Simulation summary

crystal  space group  case  theory  remark  result  expt.
Co2RuAl  Fm-3m, cubic  -  PBEsol  -  volume 12 Å^3/atom  -
HfTa3Si4  Pmm2, orthorhombic  -  PBEsol  -  E_form -0.4 eV/atom  -
Ta4NbCr3C4  Pm, monoclinic  -  PBEsol  -  volume 12 Å^3/atom  -
Tb6Co2Ga  Immm, orthorhombic  -  PBE  -  E_form -0.3 eV/atom  -
rock-salt lanthanum monoarsenide  Fm-3m, cubic  at 1 GPa  LDA  -  volume 28 Å^3/atom  LaAs (Fm-3m) at ambient pressure: volume = 28.72 Å³/atom (diffraction)
Mg2CaHgO4  R3m, rhombohedral  at 15 GPa  HSE06  -  calculated E_gap 2.8 eV  -
ZnSnCTe  I212121  +2% biaxial strain in the (001) plane  PBE  -  distance from Sn to its farthest first-shell neighbor 2.249 Å; ε⊥ (normal to the (001) plane) -1.651 %  -
CdZn5S3Se3  Cm, monoclinic  -1% isotropic strain within the (001) plane  PBE  -  electron band mass 0.13 mₑ  -
IrNiSi2  P4mm, tetragonal  -  LDA  -  calculated E_gap 0.0 eV  -
elemental silicon-I  -  at 1.5 GPa  GFN1-xTB (tight binding)  -  volume 22 Å^3/atom  Si (Fd-3m) at ambient pressure: volume = 20.02 Å³/atom (diffraction)
Mg3Zn3TeS2Se3  P31m, trigonal  -  PBE  without LO-TO splitting  highest optical phonon frequency at Γ 350 cm-1  -
Sb7As  R3m  -  MACE-MPA-0 (machine-learned potential)  without LO-TO splitting  highest optical phonon frequency at Γ 173 cm-1  -
Na2WF4Cl2  P4/mmm  -  PET-MAD-S 1.6 (machine-learned potential)  doubtful: it relaxed to a cell whose proportions differ from the given one's by over 8%  lowest zone-center optical phonon frequency (negative if imaginary) -30.75 cm-1  -
InGaO3  R-3, rhombohedral  -1.6% [1-100] uniaxial strain  PBE  -  a-axis lattice constant 5.240 Å; lattice parameter c 14.33 Å; density ρ 6.723 g/cm3; nearest-neighbor distance averaged over all atoms 2.002 Å; shortest bond length from O to its first coordination sphere 1.967 Å; distance from O to its farthest first-shell neighbor 2.310 Å  -
Cu3Zn3OS5  P3m1, trigonal  at 1 GPa  LDA  -  density of states within about 0.4 eV of the Fermi energy 0.231 states/eV per atom  -
Cu2InGaO4  P-3m1  -  PBE  -  Voigt–Reuss–Hill shear modulus 41.62 GPa; Young's modulus E in the Hill approximation 112.8 GPa; second-order elastic constant C11 171.2 GPa; second-order elastic constant C12 77.87 GPa; second-order elastic constant C13 94.38 GPa  -